Computed values

At the PET-MAD-S 1.6 (machine-learned potential) level, AlRe2B2 (110) (Cmmm) (5.8 Å film) shows a surface formation energy of 2.9 J/m2.
At the DFT (PBEsol) level, ZnMg2O3 (C2/c) shows a calculated max. energy gap near E_F of 2.405 eV and a calculated highest occupied to lowest unoccupied eigenvalue gap of 2.405 eV.
At the r2SCAN+D4 level, Na2LiGa3S3Se3 (P31m) (remark: doubtful: it includes the strain energy of another functional's geometry) shows an energy of mixing ΔE_mix (reference states: LiGaSSe and NaGaSSe, both in space group P3m1) of 10.51 meV atom⁻¹.
At the DFT-LDA level, MoTiN (I4_1md) (remark: doubtful: it includes the strain energy of another functional's geometry) shows a formation enthalpy of -1.1 eV/atom.
At the DFT-LDA level, SnCN2H5IBr2 (Pm) shows an average distance from I to its 5 nearest neighbors of 2.863 angstrom and an average distance from Br to its 5 nearest neighbors of 2.962 angstrom.
According to DFT (PBE), Ga2InPAs2 (P3m1) has a lattice constant a of 4.109 angstrom and a unit cell dimension c of 10.12 angstrom.
At the DFT (PBE) level, As substituting for Sn in SnSi3 (C2/m) (1 in 8) shows a substitutional energy of -0.5 eV.
At the DFT (PBEsol) level, MoSi3C4 (P3m1) shows an electronic density of states near the Fermi level (within about 0.2 eV) of 0.261 states/eV per atom, a shear modulus (VRH average) of 94.56 GPa, a VRH Young's modulus of 248.3 GPa, an elastic stiffness c11 of 393.0 GPa, an elastic stiffness c12 of 140.8 GPa and an elastic stiffness c13 of 112.8 GPa.
According to rVV10, WSeTe (P6_3mc) has a lattice constant a of 3.472 angstrom, a unit cell dimension c of 13.70 angstrom, a density ρ of 9.067 g cm⁻³, an avg. NN distance r_NN of 2.646 angstrom and an average spacing between adjacent layers of 6.847 angstrom.
At the DFT (r2SCAN) level, HfZrTiN3 (P3m1) shows an electronic density of states near the Fermi level (within about 0.4 eV) of 0.343 states/eV per atom.
At the DFT (PBEsol) level, a neutral Te-on-Se antisite in Pb2SeTe (R-3m) (28-atom cell) shows a calculated max. energy gap near E_F of 0.381 eV and a calculated highest occupied to lowest unoccupied eigenvalue gap of 0.381 eV. In experiments on undoped PbSe0.5Te0.5 (alloy, Fm-3m), the band gap is 0.3 eV (300 K, optical gap).
According to SevenNet-l3i5 (machine-learned potential), W3GeSi5 (Fmm2) has a formation enthalpy of -0.3 eV/atom.
According to hybrid DFT (HSE06), Mg4TeSe3 (11-20) (R3m) (10.8 Å film) has a calculated E_g (direct) of 2.987 eV.
According to PBEsol+U, an Ag dopant on a Si site in titanium orthosilicate (Cmmm) (1 in 4) (remark: doubtful: the moment doesn't fit the electron count, so bands are partly filled on this k-mesh) has a total magnetization of the cell of 0.520 μ_B and a largest on-site spin moment of 0.169 μ_B.
According to GLLB-SC, the (10-10) surface of wurtzite ZnSe (P63mc) (6.9 Å film) has a calculated electronic band gap of 3.3 eV. Experimentally, bulk ZnSe (wurtzite, P63mc) has a band gap of 2.8 eV (0 K, direct).
At the DFT (PBE) level, a (110)-oriented slab of CoCr (about 9 Å thick ({100} on the underlying cubic axes), with Mn for the outermost Cr) (remark: doubtful) shows a net magnetic moment μ of 0.6 Bohr magnetons per atom.